1. InGa4AsSb4 (space group #160), biaxial ε_∥ = -0.5%, (11-20) plane: PBE a 4.379 Å, c-axis length 53.64 Å, D_calc 5.324 g/cm^3, average nearest-neighbor distance 2.645 Å, shortest Ga nearest-neighbour distance 2.491 Å, longest Ga bond length in the first coordination shell 2.688 Å
2. ZrTa3Si4 (space group #25): LDA formation enthalpy -0.37 eV atom⁻¹
3. GeSi8C3 (space group #8), ε_[001] = +1%, uniaxial: GFN1-xTB (tight binding) cell volume per atom 17.3 Å³/atom
4. Br2Cl3F3 (space group Cm): PET-MAD-S 1.6+D3(BJ) (machine-learned potential) (remark: without LO-TO splitting) highest Γ-point phonon frequency 468 cm^-1
5. ordered Ge0.25Si0.75 (space group #26), sheared by +2.25% between the [001] and [100] axes: PBEsol energy relative to the unstrained structure 1.497 meV atom⁻¹, stress in shear 1.032 GPa
6. CdS (space group P63mc), at 1.5 GPa: HSE06@PBE calculated VBM–CBM gap 2.01 eV [experimental value: CdS (phase not stated) at ambient pressure: band gap 2.4 eV (bulk crystal)]
7. La2ScIn9 (space group P-3m1): LDA density of electronic states g(E) within roughly 0.4 eV on either side of the Fermi level 0.485 states/eV per atom
8. PdCoGe4 (space group #166), at 10 GPa: r2SCAN a 3.935 Å, c-axis length 20.38 Å, D_calc 8.312 g/cm^3, average nearest-neighbor distance 2.389 Å, average distance from the Ge site to its first coordination shell 2.587 Å
9. H2PbFe2As2O10 (space group C2/m), no spin: PBE cell volume per atom 11.3 Å³/atom [experimental value: H2PbFe2As2O10 (C2/m): volume 11.50 Å³/atom (diffraction)]
10. K5AgSe3 (space group P-62m), -1.5% biaxial strain in the (0001) plane: PBE+D3(BJ) energy relative to the unstrained structure 2.995 meV atom⁻¹, ⟨σ_∥⟩ (tension positive) -0.956 GPa
11. PtAl7 (space group #166): EAM (force field) (remark: doubtful: it relaxed to a cell whose proportions differ from the given one's by over 8%) bulk modulus B 87 GPa
12. Cd3BeSe2Te2 (space group P3m1): PBE formation enthalpy -0.47 eV atom⁻¹
13. ordered Si0.5Ge2.5N4 (space group #6), uniaxially strained by +1.5% along [001], zero transverse strain: PBE+D3 calculated E_g (direct) 2.337 eV
14. Ga3Te2Se, isolated sheet, biaxial in-plane strain ε = +4.5%: PBE0@PBE (remark: doubtful) electron affinity χ 3.77 eV
15. orthorhombic MgSiN2 (space group #33), biaxial ε_∥ = +0.8%, (001) plane: PBE a 5.351 Å, b lattice parameter 6.547 Å, c-axis length 5.005 Å, D_calc 3.046 g/cm^3, average nearest-neighbor distance 1.841 Å, shortest Mg nearest-neighbour distance 2.089 Å [experimental value: MgSiN2 (Pna21): a = 5.272, b = 6.473, c = 4.986 Å (300 K, time-of-flight neutron powder diffraction, on the paper's own axes); unstrained MgSiN2 (Pna21): density 3140 kg/m³ (ceramic, 300 K)]
16. ZrNb2Mo3Co7 (space group R3m): SevenNet-l3i5 (machine-learned potential) lowest Γ-point phonon frequency excluding acoustic modes (imaginary reported as negative) 81.82 cm^-1